First-principles data

| Compound | Symmetry | System | Functional | Remark | Result | measured |
|---|---|---|---|---|---|---|
| Sn4Ge9Si3 | Cm | -1% biaxial strain in the (100) plane | DFT (PBE) | - | unit-cell edge length a 28.44 angstrom; b lattice parameter 4.136 angstrom; c-axis lattice parameter 7.183 angstrom; density ρ 4.924 g/cm³; average nearest-neighbour interatomic distance 2.502 angstrom; minimum first-shell distance around Sn 2.587 angstrom | - |
| Zr2IrAuSn2 | R3m | - | DFT (PBEsol) | - | theoretical lowest direct bandgap 1.425 eV | - |
| CaLa2S4 | I-42d | - | r2SCAN meta-GGA | - | effective mass of electrons 0.68 mₑ | - |
| Ag2In2Si | Cm | - | DFT-LDA | doubtful: the k-mesh, or the interpolation on it, may be too coarse | density of states within about 0.2 eV of the Fermi energy 0.363 states/eV per atom | - |
| cubic perovskite PbTiO3 | - | Pmmm initial structure | DFT (PBEsol) | - | mean atomic volume 12.0 Å³/atom | PbTiO3 (P4mm): volume = 12.68 Å³/atom (298 K, diffraction) |
| TiNbAl6 | P4/mmm | - | PET-OMat-S (machine-learned potential) | - | C44 90.03 GPa; VRH Poisson's ratio 0.191; speed of sound (longitudinal, polycrystalline) 7.583 km s⁻¹; v_t (polycrystal) 4.688 km s⁻¹; Debye temperature from elastic constants 611.9 K | - |
| WMo2N3 | P-3m1 | +1% biaxial strain in the (0001) plane | DFT (PBEsol) | - | ε_⊥ (normal to the (0001) plane) -0.574 % | - |
| ordered Sc0.25In0.25Al0.5N | I-4 | under biaxial strain of -2% in the (001) plane | DFT (PBEsol) | - | static dielectric constant 10.6 | - |
| MgZn3O4 | Pm | at 2 GPa | GW (G0W0 from PBE) | - | theoretical lowest direct bandgap 2.492 eV | MgZn3O4 (alloy, P63mc): band gap = 3.83 eV (film, optical absorption) |
| ordered LiTa0.5Nb0.5O3 | R3 | +3.6% strain along [0001], no Poisson relaxation | DFT (PBEsol) | - | directional harmonic mean hole mass ⟨1/m_h*⟩⁻¹ 1.766 mₑ; energy relative to the unstrained structure 9.578 meV per atom; uniaxial stress (+ tensile, − compressive) 8.573 GPa | - |
| ScTiN2 | R-3m | - | DFT (PBEsol) | - | density ρ 4.975 g/cm³; average nearest-neighbour interatomic distance 2.141 angstrom | - |
| ordered W0.75Mo0.25O3 | P4/mmm | - | DFT (PBEsol) | - | mean atomic volume 13.8 Å³/atom | - |